Simulation summary

Q: What does WC give for Sr<sub>2</sub>CoZnO<sub>2</sub>S<sub>2</sub> in P3m1, #156?
A: The largest spin moment on one atom is 2.250 μB.

Q: What does DFT-PBEsol give for Cu<sub>3</sub>In<sub>2</sub>Ge in Amm2, #38?
A: The formation energy is 0.14 eV per atom.

Task: estimate the PET-MAD-S 1.6 (machine-learned potential) result for PbSn<sub>2</sub>HgTe<sub>4</sub> in Cmmm, #65.
Answer: shear modulus (Hill average) 16.84 GPa, Young's modulus (Hill average) 44.49 GPa, Poisson's ratio (Hill average) 0.321, longitudinal speed of sound in a polycrystal 2.921 km/s, transverse speed of sound in a polycrystal 1.500 km/s and elastic Debye temperature 157.5 K

Task: estimate the PET-OMat-S (machine-learned potential) result for HfW<sub>2</sub>Sn in P2<sub>1</sub>/m, #11.
Answer: volume 18.9 Å³ per atom

Task: estimate the DFT-r2SCAN result for In2GaSb3 in C2/m (C2/m order) (remark: doubtful: the k-mesh, or the interpolation on it, may be too coarse).
Answer: lattice constant a 7.251 Å, lattice constant b 12.57 Å and lattice constant c 7.421 Å

Q: What does DFT-r2SCAN give for rutile-type TaO<sub>2</sub> (ε_[100] = +2.25%, uniaxial)?
A: The calculated band gap is 0.00 eV.
Measurements on TaO2 (P42/mnm) find a band gap of 0.3 eV (film, spectroscopic ellipsometry).

Q: What does DFT (LDA) give for TaPt<sub>3</sub> in Pmmn, #59 (at the lattice parameters of TaAu<sub>3</sub>)?
A: The calculated band gap is 0.00 eV.

Q: What does SevenNet-0 (machine-learned potential) give for Li<sub>6</sub>H<sub>2</sub>ClF<sub>3</sub> in Cm, #8 (remark: doubtful: it relaxed to a cell whose proportions differ from the given one's by over 8%)?
A: The volume is 10.3 Å³ per atom.

Task: estimate the r2SCAN-L result for Ta<sub>4</sub>Ti<sub>3</sub> in P6/mmm, #191.
Answer: volume 17.8 Å³ per atom

Task: estimate the PBEsol+SOC result for VSb3S8 in R-3m (on the lattice of VSb3Se8).
Answer: density of states within about 0.4 eV of the Fermi level 0.380 states/eV per atom, largest spin moment on one atom 1.170 μB and largest orbital moment on one atom, in size 0.017 μB

Task: estimate the PET-OMat-S (machine-learned potential) result for CaZn<sub>5</sub>Se<sub>2</sub>Te<sub>4</sub> in P3m1, #156 (remark: without LO-TO splitting).
Answer: highest zone-center phonon frequency 246 cm⁻¹

Task: estimate the DFT-HSE06 result for BaSrAgBi in F-43m, #216.
Answer: volume 35.3 Å³ per atom

Q: What does DFT (LDA) give for Cd5Hg2Se7 in R3m?
A: The calculated band gap is 0.00 eV.

Task: estimate the r2SCANh result for Mg<sub>2</sub>Ge<sub>2</sub>SbPAs<sub>2</sub> in P1, #1 (at the lattice parameters of Mg<sub>2</sub>Sn<sub>2</sub>SbPAs<sub>2</sub>).
Answer: calculated smallest direct gap 0.948 eV

Q: What does PBEsol+D3 give for NaClF<sub>6</sub> in R-3, #148 (remark: doubtful)?
A: The mean electron effective mass is 2.37 electron masses.

Task: estimate the HSEsol result for CrSCl in Pmmn.
Answer: calculated band gap 1.93 eV

Task: estimate the r2SCANh result for Al<sub>2</sub>O<sub>3</sub> in Pnma, #62.
Answer: calculated band gap 5.14 eV
In the lab, Al2O3 (α (sapphire), R-3c) shows a band gap of 8.8 eV.

Q: What does HSE06+BSE give for SiHBr<sub>3</sub> in P6<sub>3</sub>, #173?
A: The binding energy of the lowest direct exciton is 2.136 eV, the energy of the lowest bright exciton is 4.165 eV and the refractive index at 589 nm with excitons is 1.857.

Q: What does DFT-r2SCAN give for Hf<sub>6</sub>PtSn in P-3, #147 ((0001) biaxial strain, ε = +4.5%) (remark: doubtful)?
A: The energy relative to the unstrained cell is 51.83 meV/atom.

Q: What does DFT-PBEsol give for Ga<sub>6</sub>AlP<sub>3</sub>As<sub>4</sub> in Imm2, #44?
A: The volume is 21.6 Å³ per atom.

Task: estimate the HISS result for Fe<sub>2</sub>As<sub>2</sub>O<sub>7</sub> in P2<sub>1</sub>/c, #14 (at the lattice parameters of Fe<sub>2</sub>P<sub>2</sub>O<sub>7</sub>).
Answer: largest spin moment on one atom 3.516 μB

Q: What does PET-MAD-S 1.6 (machine-learned potential) give for C<sub>13</sub>H<sub>11</sub>Br<sub>2</sub>N<sub>2</sub>Sb in Cm, #8 ((001) in-plane biaxial strain of +2%, no out-of-plane cell relaxation)?
A: The energy relative to the unstrained cell is 0.497 meV/atom and the mean in-plane stress, positive in tension is 0.276 GPa.

Task: estimate the DD-r2SCANH result for Mg<sub>2</sub>MoO<sub>5</sub> in Cmcm, #63 (P = 10 GPa).
Answer: calculated smallest direct gap 4.122 eV

Q: What does HSE12s give for Ba2PrRuO6 in I4/mmm?
A: The largest spin moment on one atom is 1.622 μB.
As measured, Ba2PrRuO6 (P21/c) has an ordered moment of 2.2 μB (for Pr, give or take 0.1, at 7 K, by neutron diffraction).

Q: What does DD-PBE0 give for Ag<sub>2</sub>SnCl<sub>6</sub> in R-3, #148 ((0001) in-plane biaxial strain of -3%, no out-of-plane cell relaxation)?
A: The calculated band gap is 3.89 eV.

Task: estimate the DFT-HSE06 result for PbTiAs<sub>2</sub>O<sub>8</sub> in C2/m, #12 ((010) in-plane biaxial strain of +4.5%, no out-of-plane cell relaxation).
Answer: mean distance to the nearest neighbour 1.787 Å, shortest distance from O to its first shell of neighbours 1.666 Å and longest distance from O to its first shell of neighbours 1.883 Å

Q: What does DFT-r2SCAN give for NaSbS<sub>2</sub> in C2/m, #12 ((001) biaxial strain, ε = -1.5%)?
A: The calculated band gap is 0.57 eV.
In the lab, NaSbS2 (C2/c) shows an optical gap of 1.73 eV (at room temperature, by diffuse reflectance, on a powder).

Q: What does Stillinger-Weber (force field) give for Hg<sub>2</sub>Zn<sub>3</sub>Se<sub>2</sub>STe<sub>2</sub> in P1, #1 (P1 ordering, 54% unlike pairs)?
A: The volume is 26.4 Å³ per atom.

Task: estimate the DFT-PBEsol result for scheelite-type KTcO4 in I41/a (+0.8% biaxial strain in the (001) plane).
Answer: strain normal to the (001) plane -0.697 %

Q: What does DFT-r2SCAN give for Fe2CuPdTe8 in C2/m?
A: The net magnetic moment is 0.20 μB per atom.

Q: What does TASK give for Ca<sub>3</sub>SiN<sub>3</sub> in R-3, #148 (at the lattice parameters of Sr<sub>3</sub>SiN<sub>3</sub>)?
A: The mean electron effective mass is 1.09 electron masses.

Q: What does r2SCAN+D3(BJ) give for CTe<sub>2</sub> in Pbcn, #60 ((001) biaxial strain, ε = -0.8%)?
A: The hole mass (harmonic mean over directions) is 0.370 m_e, the energy relative to the unstrained cell is 0.200 meV/atom and the mean in-plane stress, positive in tension is -0.116 GPa.